Calculated properties

| formula | space group | system | experiment | theory | remark | result |
|---|---|---|---|---|---|---|
| La2FeAlO6 | P4/mmm | under 1.5 GPa | - | PBE | doubtful | highest spin magnetic moment among all atomic sites 2.249 μ_B |
| MnCoNiF6 | P4_2nm | - | - | r2SCAN | - | highest spin magnetic moment among all atomic sites 4.610 μ_B |
| CrFeTeO6 | P4_2nm | - | - | PBE+U | - | highest spin magnetic moment among all atomic sites 4.320 μ_B |
| CdCoO2 | Pbam | - | - | PBE+U | - | highest spin magnetic moment among all atomic sites 2.610 μ_B |
| CsNiCl3 | P6_3/mmc | +2.4% [0001] uniaxial strain | unstrained CsNiCl3 (P63/mmc): ordered moment 1.1 μB (for Ni, neutron diffraction) | LDA | - | highest spin magnetic moment among all atomic sites 1.420 μ_B |
| Ni3SO6 | R3 | - | - | PBE0 | - | highest spin magnetic moment among all atomic sites 1.693 μ_B |
| clinopyroxene CaFeSi2O6 | - | (100) in-plane biaxial strain of -2% | - | PBEsol | - | highest spin magnetic moment among all atomic sites 3.384 μ_B; strain energy per atom 5.521 meV atom⁻¹; average in-plane stress (tensile positive) -4.116 GPa |
| VCr2O6 | P4_2/mnm | - | - | r2SCAN | - | highest spin magnetic moment among all atomic sites 2.395 μ_B |
| Li2MnSiO4 | Fmm2 | +1% biaxial strain in the (100) plane | - | PBE0 | - | highest spin magnetic moment among all atomic sites 4.503 μ_B |
| KCr3O8 | C2/m | under uniaxial strain of +2% in the [001] direction, other dimensions fixed | - | PBEsol | - | highest spin magnetic moment among all atomic sites 2.402 μ_B; strain energy per atom 0.425 meV atom⁻¹; σ_uniaxial (tensile > 0) 0.756 GPa |
| RbGe3VO9 | P-6c2 | - | - | r2SCAN | - | highest spin magnetic moment among all atomic sites 0.000 μ_B |
| Gd2Zn2SiO7 | P-42_1m | - | - | PBE+U | - | highest spin magnetic moment among all atomic sites 6.840 μ_B |
| BaMn2Bi2 | I4/mmm | - | ordered moment 3.83 μB (ThCr2Si2-type, single crystal, for Mn, 4 K, single-crystal neutron diffraction) | LDA | - | highest spin magnetic moment among all atomic sites 3.668 μ_B |
| VNbSe4 | Pmma | - | - | HSE06 | - | highest spin magnetic moment among all atomic sites 1.700 μ_B |
| Rb4K2Mn2O5 | P42/mnm | - | - | r2SCAN | - | highest spin magnetic moment among all atomic sites 4.220 μ_B |
| Cd3MnAs2I2 | P3m1 | antiferromagnetic order between adjacent (10-10) planes | - | HSE06 | - | highest spin magnetic moment among all atomic sites 4.443 μ_B |
| CdMnTi2O6 | R-3 | R-3 order with 100% unlike pairs | - | PBE+rVV10L+U | - | highest spin magnetic moment among all atomic sites 4.595 μ_B |
| Sr2Mn14In3 | R-3 | - | - | PBE | - | highest spin magnetic moment among all atomic sites 3.180 μ_B |
| RbFeSiO4 | Pna2_1 | - | - | r2SCAN | - | highest spin magnetic moment among all atomic sites 4.060 μ_B |
| rock-salt CeP | - | - | ordered moment 0.8 μB (for Ce) | PBEsol | - | highest spin magnetic moment among all atomic sites 0.323 μ_B |
| VMnFe4 | P-6m2 | +3% biaxial strain in the (0001) plane, other dimensions held | - | PBEsol | doubtful | highest spin magnetic moment among all atomic sites 2.996 μ_B; strain energy per atom 25.21 meV atom⁻¹; average in-plane stress (tensile positive) 11.20 GPa |
| K6V2O7 | P2_1/c | - | - | r2SCAN | - | highest spin magnetic moment among all atomic sites 0.860 μ_B |
| MnS | R-3m | - | MnS (α, Fm-3m): ordered moment 5 μB (for Mn, low temperature, neutron diffraction) | PBEsol+U | - | highest spin magnetic moment among all atomic sites 4.504 μ_B |
| 1T-Li2MnO2 | - | - | - | PBE | - | highest spin magnetic moment among all atomic sites 4.409 μ_B |
| CuCrOS | Pm | - | - | PBEsol | - | highest spin magnetic moment among all atomic sites 2.709 μ_B |
| LiCoPO4 | Pnma | +1.5% uniaxial strain along [010] | unstrained LiCoPO4 (olivine, Pnma): ordered moment 3.35 μB (for Co) | PBE | - | highest spin magnetic moment among all atomic sites 2.486 μ_B; strain energy per atom 0.687 meV atom⁻¹; σ_uniaxial (tensile > 0) 1.504 GPa |
| Ba2YMn4O8 | Cmmm | - | - | PBE+U | - | highest spin magnetic moment among all atomic sites 4.390 μ_B |
| Co5B2Si | I4/mcm | - | - | PBE | - | highest spin magnetic moment among all atomic sites 0.840 μ_B |
| EuIn2Al2 | Imm2 | - | - | PBEsol | - | highest spin magnetic moment among all atomic sites 6.597 μ_B |
| Bi2FeAlO6 | P4/mmm | - | - | LAK | doubtful | highest spin magnetic moment among all atomic sites 4.070 μ_B |
| Sr2Ca2Co3F14 | P-62m | - | - | r2SCAN | - | highest spin magnetic moment among all atomic sites 2.730 μ_B |
| Cr2OSBr2 | Pmm2 | - | - | HSEsol | - | highest spin magnetic moment among all atomic sites 3.112 μ_B |